Relaxed structures from a DFT study of interstitial Ag in CdSe (P63mc)

They can include metastable forms and reference structures, such as a clean host or a free molecule. Learned potentials proposed many of the starting structures, and made any amorphous part.

A periodic cell (AgCd24Se24, charge +1), relaxed in r2SCAN+rVV10 with forces of up to 0.11 eV/Å left:
49
Lattice="8.6326 0 -7.0431 -4.3163 7.476 -7.0431 4.3163 7.476 7.0431" pbc="T T T"
Ag 4.342 7.5 -12.648
Cd 4.324 4.929 -10.485
Se 4.324 4.971 -7.865
Se 2.137 8.717 -7.863
Se 6.473 8.725 -7.866
Cd 4.31 2.481 -6.994
Cd 2.182 6.233 -6.997
Cd 6.459 6.238 -6.992
Cd 4.304 9.94 -6.999
Cd -0.021 9.958 -6.989
Cd 8.634 9.963 -6.996
Se 4.301 2.504 -4.357
Se 8.638 2.491 -4.367
Se -2.157 6.23 -4.373
Se 6.464 6.221 -4.36
Se 2.178 6.252 -4.364
Se 0.023 9.977 -4.355
Se 4.338 9.959 -4.367
Se 8.634 9.95 -4.356
Se 6.501 13.723 -4.375
Cd 2.156 1.257 -3.478
Cd 0.069 4.963 -3.502
Cd 4.311 4.985 -3.464
Cd 8.648 5.052 -3.494
Cd 2.175 8.737 -3.472
Cd 6.481 8.709 -3.472
Cd 10.792 8.721 -3.481
Cd 4.29 12.435 -3.503
Cd 0.025 12.466 -3.489
Cd 6.428 1.287 -3.438
Cd -2.104 8.748 -3.443
Se 8.585 4.946 -0.862
Se -0.003 5.046 -0.867
Se 4.375 12.432 -0.866
Se 2.133 1.233 -0.823
Se 4.306 4.967 -0.829
Se 2.156 8.728 -0.836
Se 6.481 8.711 -0.835
Se 10.794 8.714 -0.828
Se 0 12.461 -0.835
Cd -0.014 2.591 -0.031
Cd 2.176 6.243 0.038
Cd 6.449 6.229 0.038
Cd 10.716 6.18 -0.031
Cd 4.318 9.942 0.037
Cd 2.233 13.647 -0.035
Se 2.183 6.234 2.68
Se 6.489 6.247 2.68
Se 4.312 9.963 2.679

A periodic cell (AgCd24Se24, charge -1), relaxed in r2SCAN+rVV10:
49
Lattice="8.6326 0 -7.0431 -4.3163 7.476 -7.0431 4.3163 7.476 7.0431" pbc="T T T"
Ag 4.335 7.496 -12.585
Cd 4.336 4.974 -10.518
Cd 6.493 8.742 -10.525
Cd 2.181 8.75 -10.531
Se 4.283 4.986 -7.89
Se 2.167 8.722 -7.9
Se 6.458 8.696 -7.895
Cd 6.505 13.708 -7.059
Cd 8.609 2.487 -7.028
Cd 2.121 6.231 -7.037
Cd 6.456 6.206 -7.037
Cd 4.322 9.971 -7.036
Se 4.359 2.497 -4.419
Se 2.197 6.227 -4.397
Se 6.47 6.282 -4.398
Se 0.002 9.93 -4.445
Se 4.296 9.981 -4.396
Se 8.621 9.998 -4.428
Se 8.657 2.625 -4.306
Se -2.067 6.191 -4.306
Se 6.433 13.686 -4.332
Cd 2.213 1.231 -3.54
Cd 0.105 4.912 -3.486
Cd 4.348 4.979 -3.53
Cd 8.649 5.14 -3.459
Cd 2.153 8.714 -3.525
Cd 6.468 8.769 -3.528
Cd 4.25 12.45 -3.477
Se -0.017 12.386 -0.963
Se 2.152 1.238 -0.911
Se 4.326 4.973 -0.89
Se 2.156 8.684 -0.888
Se 6.456 8.729 -0.892
Se 10.757 8.732 -0.943
Se -0.014 4.96 -0.847
Se 8.646 5.001 -0.824
Se 4.273 12.455 -0.836
Cd 4.297 2.474 -0.043
Cd 2.157 6.194 -0.016
Cd 6.465 6.246 -0.015
Cd 0.001 9.936 -0.023
Cd 4.294 9.953 -0.004
Cd 8.625 9.955 -0.017
Cd 2.11 13.676 0.011
Se 6.459 6.223 2.616
Se 2.183 6.264 2.615
Se 4.363 9.931 2.626
Cd 4.307 4.951 3.454
Cd 2.157 8.762 3.471

A periodic cell (AgCd24Se24, atomic moments summing to 0.6 μB), relaxed in r2SCAN+rVV10 with forces of up to 0.14 eV/Å left:
49
Lattice="8.6326 0 -7.0431 -4.3163 7.476 -7.0431 4.3163 7.476 7.0431" pbc="T T T"
Ag 4.345 7.501 -12.635
Cd 4.332 4.942 -10.485
Se 4.312 4.976 -7.862
Se 2.145 8.721 -7.869
Se 6.472 8.718 -7.865
Cd 6.436 13.672 -7.056
Cd 4.309 2.48 -7.002
Cd 8.614 2.565 -7.048
Cd 2.162 6.234 -7
Cd 6.46 6.232 -7
Cd 4.309 9.948 -7.004
Cd -0.021 9.959 -7.01
Cd 8.638 9.955 -7.003
Se 4.311 2.5 -4.363
Se 2.182 6.245 -4.366
Se 6.464 6.24 -4.364
Se 0.02 9.963 -4.374
Se 4.328 9.967 -4.367
Se 8.633 9.961 -4.366
Se 6.494 13.716 -4.352
Se 8.645 2.524 -4.336
Se -2.137 6.225 -4.34
Cd 2.163 1.246 -3.478
Cd 0.067 4.957 -3.495
Cd 4.32 4.985 -3.474
Cd 8.643 5.067 -3.482
Cd 2.173 8.729 -3.477
Cd 6.478 8.725 -3.477
Cd 10.791 8.729 -3.489
Cd 4.291 12.446 -3.492
Cd 0.016 12.454 -3.502
Cd 6.447 1.285 -3.45
Cd -2.111 8.749 -3.445
Se -0.004 5.021 -0.854
Se -0.003 12.432 -0.864
Se 2.137 1.235 -0.835
Se 4.311 4.972 -0.839
Se 8.609 4.963 -0.842
Se 2.16 8.714 -0.842
Se 6.474 8.714 -0.842
Se 10.782 8.719 -0.849
Se 4.344 12.437 -0.848
Cd 2.168 6.231 0.041
Cd 6.458 6.229 0.033
Cd 4.315 9.946 0.04
Cd 2.199 13.654 -0.01
Se 2.183 6.238 2.675
Se 6.482 6.237 2.671
Se 4.324 9.953 2.676

A periodic cell (AgCd24Se24, charge +1), relaxed in r2SCAN+rVV10 with forces of up to 0.14 eV/Å left:
49
Lattice="8.6326 0 -7.0431 -4.3163 7.476 -7.0431 4.3163 7.476 7.0431" pbc="T T T"
Ag 4.416 7.554 -12.74
Se 4.339 4.959 -7.883
Se 2.141 8.738 -7.881
Se 6.474 8.73 -7.938
Cd 8.587 2.656 -7.104
Cd 4.307 2.467 -6.996
Cd 2.206 6.251 -7.029
Cd 6.46 6.258 -7.03
Cd -0.036 9.958 -7.016
Cd 4.325 9.96 -7.049
Se 4.292 2.503 -4.359
Se 8.628 2.525 -4.393
Se -2.138 6.212 -4.406
Se 6.493 6.231 -4.395
Se 2.217 6.275 -4.396
Se 8.646 9.949 -4.413
Se 0.034 9.982 -4.383
Se 4.366 9.986 -4.413
Se 6.586 13.762 -4.414
Cd 4.358 12.474 -3.576
Cd 6.439 1.305 -3.455
Cd 0.111 4.989 -3.542
Cd 4.345 4.996 -3.494
Cd 8.681 5.083 -3.51
Cd -2.114 8.745 -3.53
Cd 6.497 8.72 -3.51
Cd 2.207 8.766 -3.511
Cd 8.676 12.386 -3.457
Cd 0.054 12.473 -3.53
Cd 2.151 1.255 -3.45
Se 4.322 4.968 -0.857
Se 8.621 4.978 -0.879
Se 0.017 5.093 -0.907
Se 2.178 8.748 -0.874
Se 6.49 8.711 -0.873
Se 10.797 8.739 -0.87
Se 4.425 12.431 -0.926
Se 0.024 12.459 -0.879
Se 2.098 1.213 -0.79
Cd 10.767 6.21 -0.06
Cd 2.279 13.586 -0.068
Cd 6.465 6.233 0.013
Cd 2.204 6.265 0.011
Cd -0.001 9.957 -0.014
Cd 4.342 9.953 0.01
Se 2.215 6.254 2.65
Se 6.52 6.262 2.656
Se 4.338 9.983 2.654
Cd 2.177 8.746 3.518

A periodic cell (AgCd24Se24, charge +1), relaxed in r2SCAN+rVV10 with forces of up to 0.12 eV/Å left:
49
Lattice="8.6326 0 -7.0431 -4.3163 7.476 -7.0431 4.3163 7.476 7.0431" pbc="T T T"
Cd 4.384 5.031 -10.594
Cd 2.224 8.706 -10.591
Se 4.337 4.982 -7.951
Se 6.519 8.692 -7.968
Se 2.205 8.735 -7.949
Cd 4.39 2.497 -7.108
Cd -2.105 6.237 -7.065
Cd 2.192 6.244 -7.077
Cd 6.512 6.202 -7.098
Cd 4.378 9.929 -7.057
Cd 6.529 13.686 -7.063
Se 4.364 2.421 -4.468
Se 8.779 10.027 -4.472
Se -0.052 10.055 -4.501
Se 8.664 2.497 -4.44
Se -2.078 6.237 -4.428
Se 6.54 6.228 -4.439
Se 2.245 6.273 -4.422
Se 4.395 9.917 -4.395
Se 6.525 13.698 -4.427
Cd 2.054 8.833 -3.663
Cd 4.389 4.878 -3.646
Cd 0.086 5.012 -3.551
Cd -2.141 8.721 -3.57
Cd 6.701 8.751 -3.61
Cd 8.694 4.967 -3.536
Cd 4.395 12.429 -3.538
Ag 4.333 7.58 -2.353
Se 2.183 1.242 -0.922
Se 8.704 4.94 -0.897
Se 0.032 4.956 -0.914
Se 4.356 5.035 -0.948
Se 2.193 8.717 -0.939
Se 6.506 8.685 -0.913
Se 10.826 8.69 -0.919
Se 0.062 12.471 -0.912
Se 4.363 12.465 -0.901
Cd 4.341 2.49 -0.106
Cd -0.006 9.991 -0.064
Cd 0.023 2.467 -0.035
Cd 2.141 6.206 0.008
Cd 6.578 6.167 0.013
Cd 4.349 10.006 0.002
Se 6.553 6.203 2.632
Se 2.194 6.252 2.627
Se 4.399 9.994 2.622
Cd 4.362 5.039 3.499
Cd 2.26 8.738 3.492
Cd 6.516 8.694 3.488

A periodic cell (AgCd24Se24, charge +1), relaxed in r2SCAN+rVV10 with forces of up to 0.13 eV/Å left:
49
Lattice="8.6326 0 -7.0431 -4.3163 7.476 -7.0431 4.3163 7.476 7.0431" pbc="T T T"
Cd 4.336 4.982 -10.566
Cd 6.463 8.759 -10.552
Se 4.287 4.962 -7.935
Se 2.11 8.738 -7.923
Se 6.419 8.717 -7.918
Cd 2.164 6.25 -7.09
Cd 8.614 2.518 -7.041
Cd 6.418 6.228 -7.036
Cd -2.175 6.293 -7
Cd 8.551 9.937 -7.01
Cd 4.273 9.969 -7.042
Se 4.303 2.489 -4.394
Se 8.635 2.526 -4.403
Se 2.135 6.161 -4.448
Se 6.439 6.248 -4.4
Se -2.16 6.264 -4.381
Se -0.01 10.007 -4.394
Se 4.287 9.98 -4.381
Se 8.596 9.977 -4.389
Se 6.552 13.767 -4.449
Cd 2.121 8.611 -3.618
Cd 4.44 12.535 -3.626
Cd 6.483 1.298 -3.522
Cd -0.035 4.98 -3.522
Cd 4.316 4.974 -3.516
Cd 8.586 5.003 -3.512
Cd 6.449 8.724 -3.499
Cd 10.77 8.769 -3.518
Ag 2.182 11.244 -2.32
Se 2.129 1.269 -0.882
Se -0.05 5.002 -0.888
Se 4.294 5.01 -0.877
Se 8.611 4.984 -0.872
Se 6.468 8.712 -0.862
Se 10.785 8.741 -0.886
Se 2.124 8.781 -0.914
Se 0.02 12.446 -0.898
Se 4.27 12.449 -0.905
Cd 4.275 2.519 -0.005
Cd 2.112 6.223 -0.048
Cd 6.455 6.229 0.017
Cd 10.757 6.252 -0.049
Cd 4.335 9.946 0.034
Cd 8.622 9.959 0.015
Se 2.063 6.297 2.596
Se 6.461 6.207 2.671
Se 4.309 9.966 2.655
Cd 4.168 5.068 3.458
Cd 6.47 8.719 3.521

A periodic cell (AgCd24Se24, charge +1), relaxed in r2SCAN+rVV10 with forces of up to 0.16 eV/Å left:
49
Lattice="8.6326 0 -7.0431 -4.3163 7.476 -7.0431 4.3163 7.476 7.0431" pbc="T T T"
Cd 4.309 5.041 -10.596
Ag 6.476 3.696 -8.891
Se 2.191 8.727 -7.951
Se 4.316 5.002 -7.896
Se 6.502 8.753 -7.929
Cd 2.078 6.274 -7.052
Cd 0.032 9.954 -7.06
Cd -2.137 6.227 -7.04
Cd 6.508 6.307 -7.002
Cd 4.331 9.962 -7.045
Cd 6.496 13.557 -7.025
Se 4.343 2.507 -4.389
Se 8.675 2.499 -4.391
Se -2.119 6.243 -4.389
Se 2.247 6.265 -4.426
Se 6.53 6.264 -4.385
Se 0.043 9.973 -4.421
Se 4.361 9.984 -4.409
Se 8.693 9.993 -4.376
Se 6.478 13.73 -4.405
Cd 0.102 5.035 -3.6
Cd 2.183 1.256 -3.531
Cd 6.509 1.27 -3.548
Cd 4.384 4.997 -3.54
Cd 8.664 4.985 -3.524
Cd -2.103 8.745 -3.526
Cd 2.202 8.755 -3.538
Cd 6.515 8.761 -3.521
Cd 0.068 12.452 -3.538
Cd 4.331 12.463 -3.527
Se 2.197 1.23 -0.892
Se 0.043 4.996 -0.894
Se 4.349 4.961 -0.903
Se 8.63 4.973 -0.89
Se 2.163 8.722 -0.894
Se 6.468 8.711 -0.883
Se 10.819 8.653 -0.855
Se 0.046 12.446 -0.893
Se 4.315 12.431 -0.884
Cd 0.085 2.462 0.035
Cd 6.485 6.223 -0.003
Cd 2.266 6.262 -0.006
Cd 4.316 9.946 0.009
Cd 8.598 9.914 0.038
Cd 0.028 9.969 0.016
Se 2.201 6.179 2.62
Se 6.512 6.251 2.632
Se 4.329 9.979 2.659
Cd 2.192 8.635 3.484

A periodic cell (AgCd48Se48, charge +1), relaxed in r2SCAN+rVV10:
97
Lattice="0 0 14.0861 12.9489 7.476 0 0 14.9521 0" pbc="T T T"
Cd 6.442 6.233 0
Cd 2.18 6.255 0.001
Cd 4.327 9.938 0
Cd 6.505 13.713 0
Cd 10.768 13.733 0.001
Cd 8.618 17.416 -0.001
Ag 0.013 0.015 1.383
Se 0.001 2.494 2.644
Se 4.337 2.505 2.636
Se 2.172 6.225 2.642
Se 6.48 6.243 2.641
Se 10.804 6.24 2.641
Se 0.002 9.947 2.637
Se 4.308 9.966 2.641
Se 8.613 9.983 2.637
Se 2.157 13.708 2.642
Se 6.476 13.722 2.642
Se 10.783 13.702 2.642
Se 8.645 17.445 2.641
Cd 0.003 5.044 3.538
Cd 4.331 4.99 3.533
Cd 8.596 4.965 3.532
Cd 2.159 8.713 3.532
Cd 6.466 8.73 3.533
Cd 4.367 12.435 3.537
Cd 8.623 12.468 3.533
Cd 6.486 16.21 3.533
Cd 10.793 16.19 3.532
Cd 2.217 1.28 3.576
Cd 10.734 8.763 3.578
Cd 0.004 12.394 3.578
Se 2.16 1.248 6.199
Se 0.001 4.98 6.169
Se 4.32 4.981 6.169
Se 8.641 4.99 6.163
Se 2.155 8.723 6.168
Se 6.478 8.727 6.168
Se 10.79 8.726 6.201
Se 0.002 12.46 6.2
Se 4.312 12.465 6.167
Se 8.631 12.458 6.169
Se 6.473 16.205 6.169
Se 10.795 16.2 6.168
Cd 2.165 6.232 7.035
Cd 6.475 6.234 7.034
Cd 4.316 9.966 7.035
Cd 6.478 13.712 7.035
Cd 10.787 13.709 7.035
Cd 8.635 17.445 7.033
Cd 0.002 2.498 7.065
Cd 4.325 2.498 7.062
Cd 10.789 6.23 7.063
Cd 0.001 9.958 7.059
Cd 8.623 9.975 7.061
Cd 2.164 13.706 7.064
Se -0.001 2.493 9.708
Se 4.311 2.49 9.704
Se 2.165 6.236 9.676
Se 6.467 6.233 9.675
Se 10.791 6.232 9.706
Se 0 9.969 9.7
Se 4.317 9.96 9.676
Se 8.634 9.968 9.702
Se 2.158 13.707 9.707
Se 6.482 13.711 9.676
Se 10.783 13.712 9.677
Se 8.63 17.438 9.675
Cd 0 5.003 10.521
Cd 8.618 4.977 10.523
Cd 4.331 12.452 10.521
Cd 2.157 1.247 10.573
Cd 4.315 4.987 10.555
Cd 2.161 8.722 10.555
Cd 6.472 8.719 10.555
Cd 10.787 8.725 10.567
Cd 0 12.457 10.563
Cd 8.633 12.464 10.556
Cd 6.475 16.197 10.555
Cd 10.786 16.199 10.554
Se 2.129 1.231 13.237
Se 8.562 4.944 13.175
Se 4.303 4.974 13.201
Se -0.001 5.073 13.174
Se 2.157 8.736 13.201
Se 6.486 8.714 13.2
Se 10.807 8.711 13.231
Se 4.39 12.417 13.174
Se 8.643 12.453 13.202
Se 6.458 16.193 13.201
Se 10.788 16.213 13.2
Se 12.947 19.954 13.227
Cd 12.94 10.1 14.013
Cd 2.264 13.634 14.012
Cd 10.686 21.12 14.015
Cd 4.308 2.488 14.079
Cd 8.63 9.967 14.081
Cd 12.947 17.443 14.08

A periodic cell (AgCd48Se48, charge +1), relaxed in r2SCAN+rVV10:
97
Lattice="0 0 14.0861 12.9489 7.476 0 0 14.9521 0" pbc="T T T"
Cd 6.445 6.22 0.005
Cd 2.192 6.255 0.006
Cd 4.333 9.926 0.006
Cd 8.619 9.966 0.001
Cd 6.512 13.721 0.006
Cd 10.762 13.741 0.007
Cd 8.609 17.423 0.004
Ag 0.068 0.05 1.331
Se 2.185 6.221 2.647
Se 6.488 6.237 2.645
Se 0.003 9.939 2.639
Se 4.312 9.966 2.646
Se 8.613 9.98 2.642
Se 12.944 9.984 2.647
Se 2.166 13.694 2.644
Se 6.481 13.731 2.646
Se 10.785 13.702 2.647
Se 4.33 17.45 2.639
Se 8.646 17.451 2.644
Se 10.841 21.206 2.638
Cd 4.341 4.981 3.54
Cd 8.626 4.98 3.52
Cd 0.009 5.057 3.55
Cd 2.164 8.708 3.536
Cd 6.466 8.722 3.537
Cd 4.38 12.434 3.547
Cd 8.623 12.469 3.537
Cd 6.486 16.219 3.539
Cd 10.787 16.19 3.537
Cd 2.204 1.272 3.564
Cd 10.735 8.77 3.588
Cd 0.018 12.38 3.588
Se 2.155 1.243 6.19
Se 0.003 4.981 6.178
Se 4.324 4.974 6.175
Se 8.649 4.993 6.155
Se 2.157 8.721 6.17
Se 6.479 8.721 6.172
Se 10.791 8.726 6.207
Se 0.005 12.457 6.207
Se 4.315 12.463 6.175
Se 8.632 12.458 6.171
Se 6.47 16.209 6.174
Se 10.792 16.201 6.172
Cd 2.172 6.229 7.037
Cd 6.481 6.227 7.034
Cd 4.318 9.962 7.036
Cd 6.481 13.716 7.036
Cd 10.786 13.71 7.038
Cd 8.634 17.45 7.033
Cd 0.007 2.496 7.069
Cd 4.315 2.49 7.068
Cd 0.002 9.952 7.063
Cd 8.622 9.976 7.064
Cd 2.167 13.709 7.068
Cd 10.791 21.181 7.068
Se 0.002 2.494 9.713
Se 4.299 2.481 9.711
Se 2.171 6.233 9.678
Se 6.47 6.224 9.676
Se 10.795 6.232 9.71
Se 0 9.96 9.703
Se 4.319 9.956 9.677
Se 8.628 9.97 9.705
Se 2.162 13.707 9.712
Se 6.485 13.714 9.677
Se 10.781 13.713 9.679
Se 8.625 17.441 9.675
Cd 0 5.006 10.514
Cd 8.623 4.977 10.53
Cd 4.336 12.449 10.515
Cd 2.148 1.241 10.595
Cd 4.318 4.979 10.556
Cd 2.164 8.718 10.557
Cd 6.471 8.71 10.555
Cd 10.785 8.729 10.559
Cd 0.004 12.45 10.553
Cd 8.631 12.466 10.559
Cd 6.471 16.2 10.556
Cd 10.779 16.201 10.554
Se 4.304 4.962 13.203
Se 8.577 4.952 13.183
Se 0.001 5.093 13.171
Se 2.158 8.735 13.204
Se 6.484 8.699 13.201
Se 10.798 8.718 13.225
Se 4.409 12.408 13.171
Se 0.002 12.465 13.219
Se 8.644 12.451 13.206
Se 6.449 16.198 13.202
Se 10.776 16.218 13.2
Se 2.1 1.213 13.263
Cd 12.911 10.132 14.012
Cd 2.277 13.592 14.011
Cd 10.705 21.128 14.018
Cd 4.29 2.476 14.083
Cd 12.942 17.431 14.083

A periodic cell (AgCd48Se48, charge +1), relaxed in r2SCAN+rVV10:
97
Lattice="0 0 14.0861 12.9489 7.476 0 0 14.9521 0" pbc="T T T"
Cd 0.006 2.507 0.007
Cd 4.312 2.51 0.006
Cd 6.491 6.223 0.007
Cd 10.774 6.241 0.001
Cd 8.646 9.954 0.007
Cd 6.504 13.721 0.001
Cd 10.777 13.697 0.005
Cd 8.618 17.434 0.005
Cd 4.37 9.935 0.051
Cd 2.164 13.769 0.055
Cd 12.884 17.404 0.053
Se 0.009 2.491 2.643
Se 4.31 2.492 2.642
Se 2.159 6.246 2.632
Se 6.478 6.235 2.642
Se 8.631 9.961 2.643
Se 6.465 13.699 2.637
Se 10.791 13.711 2.64
Se 8.637 17.44 2.641
Se 10.805 21.175 2.637
Se 0.001 9.969 2.669
Se 4.315 9.968 2.667
Se 2.162 13.704 2.669
Cd 2.16 1.255 3.537
Cd 0 4.986 3.501
Cd 4.318 4.987 3.501
Cd 2.158 8.72 3.54
Cd 6.483 8.717 3.532
Cd 10.796 8.723 3.503
Cd 0 12.461 3.54
Cd 4.321 12.459 3.543
Cd 8.634 12.455 3.5
Cd 6.471 16.2 3.5
Cd 10.781 16.192 3.531
Cd 8.634 19.933 3.502
Se 4.322 4.977 6.144
Se 8.625 4.984 6.144
Se 10.79 8.731 6.145
Se 8.645 12.457 6.142
Se 12.946 12.452 6.143
Se 6.478 16.209 6.142
Se 2.159 8.72 6.186
Se 6.476 8.723 6.176
Se -0.001 12.465 6.185
Se 4.322 12.461 6.19
Se 2.16 16.194 6.182
Se 10.793 16.199 6.175
Cd 2.159 6.21 6.99
Cd 6.472 6.226 7.027
Cd 10.775 6.241 6.992
Cd 4.322 9.965 7.037
Cd 8.637 9.973 7.027
Cd 12.947 9.967 7.029
Cd 2.161 13.706 7.043
Cd 6.498 13.718 6.985
Cd 10.798 13.702 7.024
Cd 4.323 17.444 7.028
Cd 12.947 17.446 7.03
Cd 8.633 17.451 7.024
Se 2.16 6.149 9.647
Se 10.717 6.278 9.65
Se 6.567 13.757 9.644
Se 0.003 2.467 9.677
Se 6.453 6.237 9.675
Se 0.017 9.987 9.698
Se 4.299 9.979 9.705
Se 8.616 9.983 9.676
Se 2.166 13.672 9.711
Se 10.821 13.715 9.671
Se 4.32 17.422 9.676
Se 8.653 17.463 9.672
Cd 2.147 8.584 10.474
Cd 4.467 12.534 10.469
Cd 12.818 20.012 10.493
Cd 4.335 4.953 10.565
Cd 8.595 4.985 10.566
Cd 6.48 8.718 10.563
Cd 10.776 8.76 10.568
Cd 12.934 12.426 10.564
Cd 8.682 12.458 10.565
Cd 2.163 16.192 10.563
Cd 6.494 16.238 10.565
Cd 10.79 16.198 10.554
Ag 2.195 11.23 11.785
Se 2.159 1.259 13.203
Se 4.327 4.999 13.202
Se 2.152 8.747 13.188
Se 6.486 8.713 13.203
Se 10.811 8.724 13.205
Se 0.02 12.445 13.198
Se 8.628 12.439 13.202
Se 4.309 12.453 13.193
Se 12.939 12.473 13.202
Se 6.454 16.202 13.202
Se 10.771 16.187 13.196
Se 8.642 19.92 13.204
Cd 2.159 6.21 14.081

A periodic cell (AgCd24Se24, charge +1), relaxed in HSE06:
49
Lattice="8.6326 0 -7.0431 -4.3163 7.476 -7.0431 4.3163 7.476 7.0431" pbc="T T T"
Ag 4.34 7.497 -12.653
Cd 4.329 4.921 -10.48
Se 4.323 4.964 -7.863
Se 2.133 8.716 -7.86
Se 6.473 8.728 -7.864
Cd 4.308 2.472 -6.994
Cd 2.184 6.23 -6.998
Cd 6.451 6.243 -6.994
Cd 4.301 9.935 -7
Cd -0.027 9.958 -6.99
Cd 8.634 9.965 -6.996
Se 4.299 2.506 -4.353
Se 8.638 2.496 -4.368
Se -2.153 6.233 -4.372
Se 6.467 6.226 -4.361
Se 2.179 6.255 -4.364
Se 8.64 9.948 -4.356
Se 0.025 9.984 -4.352
Se 4.341 9.961 -4.366
Se 6.501 13.721 -4.374
Cd 2.154 1.255 -3.476
Cd 0.073 4.965 -3.508
Cd 4.316 4.99 -3.467
Cd 8.645 5.056 -3.499
Cd 2.18 8.738 -3.473
Cd 6.485 8.71 -3.474
Cd 10.798 8.72 -3.477
Cd 4.29 12.433 -3.508
Cd 0.026 12.47 -3.483
Cd 6.425 1.288 -3.434
Cd -2.096 8.754 -3.437
Se 8.565 4.935 -0.868
Se -0.007 5.067 -0.874
Se 4.39 12.417 -0.875
Se 2.122 1.226 -0.816
Se 4.301 4.965 -0.831
Se 2.153 8.732 -0.836
Se 6.479 8.707 -0.837
Se 10.8 8.706 -0.819
Se -0.001 12.47 -0.825
Cd -0.016 2.619 -0.039
Cd 2.177 6.248 0.038
Cd 6.442 6.228 0.038
Cd 10.69 6.162 -0.037
Cd 4.321 9.935 0.037
Cd 2.26 13.629 -0.042
Se 2.184 6.234 2.683
Se 6.49 6.248 2.683
Se 4.313 9.966 2.682

A periodic cell (AgCd24Se24, net moment 1 μB), relaxed in HSE06:
49
Lattice="8.6326 0 -7.0431 -4.3163 7.476 -7.0431 4.3163 7.476 7.0431" pbc="T T T"
Ag 4.344 7.5 -12.63
Cd 4.334 4.939 -10.481
Se 4.308 4.973 -7.86
Se 2.144 8.72 -7.864
Se 6.468 8.717 -7.862
Cd 8.613 2.579 -7.053
Cd 6.421 13.661 -7.06
Cd 4.306 2.476 -7.004
Cd 2.162 6.232 -7.002
Cd 6.453 6.231 -7
Cd 4.308 9.947 -7.003
Cd -0.024 9.957 -7.014
Cd 8.636 9.953 -7.006
Se 4.316 2.503 -4.364
Se 2.187 6.246 -4.366
Se 6.467 6.246 -4.363
Se 0.021 9.964 -4.376
Se 4.326 9.969 -4.366
Se 8.634 9.964 -4.368
Se 8.646 2.541 -4.331
Se -2.122 6.22 -4.334
Se 6.482 13.71 -4.346
Cd 2.17 1.246 -3.481
Cd 0.08 4.951 -3.491
Cd 4.326 4.987 -3.478
Cd 8.644 5.08 -3.477
Cd 2.174 8.73 -3.479
Cd 6.479 8.73 -3.481
Cd 10.795 8.733 -3.493
Cd 4.283 12.442 -3.489
Cd 0.016 12.453 -3.506
Cd 6.447 1.286 -3.445
Cd -2.106 8.752 -3.44
Se -0.007 5.033 -0.853
Se -0.005 12.432 -0.864
Se 4.351 12.428 -0.85
Se 2.133 1.231 -0.836
Se 4.31 4.97 -0.841
Se 8.594 4.958 -0.842
Se 2.157 8.713 -0.843
Se 6.471 8.712 -0.845
Se 10.782 8.717 -0.848
Cd 2.171 6.231 0.037
Cd 6.452 6.231 0.033
Cd 4.314 9.941 0.038
Cd 2.21 13.642 -0.013
Se 2.185 6.243 2.674
Se 6.48 6.238 2.671
Se 4.329 9.954 2.676

A periodic cell (AgCd24Se24, charge -1), relaxed in HSE06:
49
Lattice="8.6326 0 -7.0431 -4.3163 7.476 -7.0431 4.3163 7.476 7.0431" pbc="T T T"
Ag 4.335 7.496 -12.585
Cd 4.336 4.974 -10.518
Cd 6.493 8.742 -10.525
Cd 2.181 8.75 -10.531
Se 4.283 4.986 -7.89
Se 2.167 8.722 -7.9
Se 6.458 8.696 -7.895
Cd 6.505 13.708 -7.059
Cd 8.609 2.487 -7.028
Cd 2.121 6.231 -7.037
Cd 6.456 6.206 -7.037
Cd 4.322 9.971 -7.036
Se 4.359 2.497 -4.419
Se 2.197 6.227 -4.397
Se 6.47 6.282 -4.398
Se 0.002 9.93 -4.445
Se 4.296 9.981 -4.396
Se 8.621 9.998 -4.428
Se 8.657 2.625 -4.306
Se -2.067 6.191 -4.306
Se 6.433 13.686 -4.332
Cd 2.213 1.231 -3.54
Cd 0.105 4.912 -3.486
Cd 4.348 4.979 -3.53
Cd 8.649 5.14 -3.459
Cd 2.153 8.714 -3.525
Cd 6.468 8.769 -3.528
Cd 4.25 12.45 -3.477
Se -0.017 12.386 -0.963
Se 2.152 1.238 -0.911
Se 4.326 4.973 -0.89
Se 2.156 8.684 -0.888
Se 6.456 8.729 -0.892
Se 10.757 8.732 -0.943
Se -0.014 4.96 -0.847
Se 8.646 5.001 -0.824
Se 4.273 12.455 -0.836
Cd 4.297 2.474 -0.043
Cd 2.157 6.194 -0.016
Cd 6.465 6.246 -0.015
Cd 0.001 9.936 -0.023
Cd 4.294 9.953 -0.004
Cd 8.625 9.955 -0.017
Cd 2.11 13.676 0.011
Se 6.459 6.223 2.616
Se 2.183 6.264 2.615
Se 4.363 9.931 2.626
Cd 4.307 4.951 3.454
Cd 2.157 8.762 3.471

A periodic cell (AgCd24Se24, charge +1), relaxed in DD-RSH-CAM:
49
Lattice="8.6326 0 -7.0431 -4.3163 7.476 -7.0431 4.3163 7.476 7.0431" pbc="T T T"
Ag 4.34 7.497 -12.66
Cd 4.328 4.92 -10.48
Se 4.324 4.963 -7.862
Se 2.131 8.716 -7.86
Se 6.474 8.729 -7.863
Cd 4.311 2.47 -6.993
Cd 2.186 6.231 -6.997
Cd 6.45 6.245 -6.993
Cd 4.301 9.933 -6.998
Cd -0.03 9.957 -6.99
Cd 8.635 9.969 -6.996
Se 4.298 2.505 -4.352
Se 8.639 2.495 -4.372
Se -2.154 6.233 -4.376
Se 6.468 6.226 -4.36
Se 2.179 6.255 -4.363
Se 8.641 9.947 -4.356
Se 0.025 9.985 -4.351
Se 4.34 9.962 -4.365
Se 6.501 13.722 -4.377
Cd 2.152 1.254 -3.472
Cd 0.069 4.968 -3.511
Cd 4.316 4.99 -3.467
Cd 8.644 5.051 -3.502
Cd 2.179 8.738 -3.473
Cd 6.484 8.71 -3.474
Cd 10.799 8.72 -3.474
Cd 4.294 12.435 -3.512
Cd 0.026 12.471 -3.48
Cd 6.425 1.289 -3.434
Cd -2.095 8.754 -3.436
Se 8.554 4.929 -0.872
Se -0.007 5.08 -0.879
Se 4.401 12.411 -0.879
Se 2.116 1.222 -0.81
Se 4.301 4.964 -0.831
Se 2.153 8.733 -0.836
Se 6.481 8.708 -0.837
Se 10.807 8.703 -0.813
Se -0.001 12.477 -0.819
Cd -0.015 2.633 -0.042
Cd 6.44 6.228 0.039
Cd 10.678 6.155 -0.04
Cd 2.179 6.25 0.039
Cd 4.322 9.933 0.038
Cd 2.273 13.622 -0.045
Se 2.185 6.234 2.685
Se 6.49 6.248 2.685
Se 4.313 9.966 2.684
